Computed values

Compound & Space group & System & Functional & Remark & Mean atomic volume [Å³/atom] & experiment \\
\hline
FeCuSbAsSe$_{6}$ & R3, no. 146 & - & PBEsol & - & 21 & - \\
Ba$_{2}$Pt$_{2}$Pd$_{2}$As$_{3}$ & I$\bar{4}$m2, no. 119 & - & PBEsol & - & 21 & - \\
Sn4Si3 & R3m & - & PBEsol & - & 28 & - \\
ordered Al$_{0.25}$In$_{0.75}$Br$_{3}$ & C2, no. 5 & under biaxial strain of +0.8% in the (100) plane & PET-MAD-S 1.6+D3(BJ) (machine-learned potential) & - & 31 & - \\
half-Heusler TiNiGe & F-43m & +0.8% uniaxial strain along [111] & r²SCAN & - & 15 & - \\
trizinc dinitride & R$\bar{3}$c, no. 167 & - & r²SCAN & doubtful & 11 & - \\
scheelite-type barium molybdate(VI) & I4$_{1}$/a, no. 88 & uniaxial [100] strain of -1.5% & r²SCAN & - & 17 & unstrained BaMoO4 (I41/a): volume = 16.67 Å³/atom (298 K, diffraction) \\
HgMg2Zn2SeTe4 & Cm & - & PET-OMat-S+D3(BJ) (machine-learned potential) & - & 30 & - \\
Rb$_{2}$NaNbO$_{4}$ & I$\bar{4}$2m, no. 121 & - & r²SCAN & - & 21 & - \\
SnTiSe$_{4}$ & P$\bar{4}$2c, no. 112 & under 1.5 GPa & r²SCAN & - & 28 & - \\
HfTa$_{3}$Nb$_{2}$Ru$_{6}$ & P4mm, no. 99 & - & BEEF-vdW & - & 16 & - \\
K$_{3}$SeO$_{4}$F & P$\bar{4}$3m, no. 215 & - & r²SCAN & - & 19 & - \\
NiRhAl$_{2}$ & Fm$\bar{3}$m, no. 225 & - & LDA & - & 12 & - \\
V$_{6}$AgAu & Pm$\bar{3}$, no. 200 & - & PBEsol & - & 14 & - \\
HfSnTe4 & P-3m1, no. 164 & - & BEEF-vdW & - & 34 & - \\
BaAg2GeSe3S & Cm & -0.75% biaxial strain in the (010) plane & r²SCAN & - & 26 & - \\
C$_{2}$H$_{2}$N$_{4}$O$_{12}$ & P2$_{1}$/c, no. 14 & under biaxial strain of +1.2% in the (010) plane & PET-OMat-S+D3(BJ) (machine-learned potential) & - & 12 & unstrained C2H2N4O12 (P21/c): volume = 11.43 Å³/atom (173 K, diffraction) \\
Eu2Zn2SiGe & P-6m2 & - & PET-OMat-S (machine-learned potential) & - & 23 & - \\
V$_{5}$Ir & Cmmm, no. 65 & under 8 GPa & BEEF-vdW & - & 13 & - \\
Nb$_{3}$Sb & Pm$\bar{3}$n, no. 223 & uniaxial [001] strain of +2% & PBEsol & - & 18 & unstrained Nb3Sb (Pm-3n): volume = 18.24 Å³/atom (diffraction) \\
C$_{7}$H$_{4}$Cl$_{2}$O & P2$_{1}$, no. 4 & - & SevenNet-l3i5+D3(BJ) (machine-learned potential) & doubtful: it relaxed to a cell whose proportions differ from the given one's by over 8% & 13 & volume = 12.56 Å³/atom (120 K, diffraction) \\
ZrSn$_{2}$S$_{2}$Se$_{4}$ & Cm, no. 8 & under 2 GPa & HSE06+D3 & - & 24 & - \\
CsCaSbCl6 & P312 & +1% biaxial strain in the (0001) plane & HSE06 & - & 37 & - \\
sodium metathioantimonite & C2/m, no. 12 & under biaxial strain of +3% in the (001) plane & PET-OMAD-S (machine-learned potential) & - & 24 & unstrained NaSbS2 (P-1): volume = 23.95 Å³/atom (diffraction) \\
TaVIr$_{6}$ & P$\bar{6}$m2, no. 187 & - & PBEsol & - & 14 & - \\
NaCl-type stannous sulfide & - & - & r²SCAN & - & 25 & volume = 24.39 Å³/atom (diffraction) \\
TiAu$_{3}$ & Pm$\bar{3}$m, no. 221 & - & r²SCAN & - & 18 & - \\
Pt$_{2}$Ag & I4/mmm, no. 139 & - & PET-OMat-S (machine-learned potential) & - & 16 & - \\
Y2TiHf3Ir6 & Immm & - & r2SCAN+SOC & - & 18 & - \\
NiAgAu$_{2}$In$_{2}$ & P3m1, no. 156 & - & r²SCAN & - & 18 & - \\
NiPdIn$_{2}$ & Pmm2, no. 25 & under biaxial strain of -1% in the (001) plane & r2SCAN+rVV10 & - & 16 & - \\
iron disilicide & Fm$\bar{3}$m, no. 225 & - & r²SCAN & - & 13 & FeSi2 (P4/mmm): volume = 12.88 Å³/atom (diffraction) \\